Calculated properties

* Eu2ZnGe2OS6 (space group P-421m, No. 113): revPBE+D3 energy of formation -1.29 eV per atom
* K3SmGa3B12S12I (space group P6322), on the r2SCAN structure: HISS (remark: 4f levels left out) calculated band gap 3.89 eV [experiment: optical gap = 2.35 eV (diffuse reflectance)]
* rock-salt cerium monosulfide: B3LYP lattice constant a 5.881 Å [experiment: a = 5.778 Å]
* titanium tin carbide MAX phase (space group P63/mmc, No. 194): vdW-DF-cx isotropic shear modulus 100 GPa, isotropic Young's modulus 245 GPa, isotropic Poisson's ratio 0.223, elastic constant C11 277 GPa, elastic constant C12 86.7 GPa, elastic constant C13 80.2 GPa [experiment: shear modulus = 83.9 GPa, Young's modulus = 207.4 GPa, Poisson's ratio = 0.24]
* L21 Pd2TiIn: r²SCAN+rVV10 energy of formation -0.63 eV per atom
* KAg2SbS4 (space group I-42m, No. 121): HSE06, corrected for spin-orbit coupling calculated least direct gap 2.36 eV
* rock-salt LiCl (space group Fm-3m), on the r2SCAN structure: G0W0 from HSE06 calculated least direct gap 9.71 eV [experiment: band gap = 9.4 eV (rock salt, mostly low-temperature values)]
* jadarite (NaLiHSiB3O8): HSE06 isotropic shear modulus 37.5 GPa, isotropic Young's modulus 91.8 GPa, isotropic Poisson's ratio 0.225, elastic constant C11 124 GPa, elastic constant C12 25.7 GPa, elastic constant C13 9.6 GPa
* praseodymium hexaboride (space group Pm-3m, No. 221): revPBE+D3 energy of formation -0.50 eV per atom
* tetragonal pentamolybdenum trisilicide (space group I4/mcm, No. 140): PBE lattice constant a 9.681 Å, lattice constant c 4.920 Å [experiment: a = 9.648, c = 4.91 Å (W5Si3 type)]
* cesium thiocyanate (space group Pnma, No. 62): r²SCAN+D3 energy of formation -0.57 eV per atom [experiment: formation enthalpy = -50 kcal/mol (298 K, thiocyanate)]
* crednerite CuMnO2: HSEsol energy of formation -1.48 eV per atom